Computed values

Crystal	Case	Functional	Calculated max. energy gap near EF [eV]	Calculated highest occupied to lowest unoccupied eigenvalue gap [eV]	experimental value
rhombohedral Ba₂BiTaO₆	Gd_Ba center, 1-in-8 replacement	PBEsol+U+SOC	1.565	0.233	Ba2BiTaO6 (R-3): band gap 3.2 eV (film, 40 nm, optical absorption)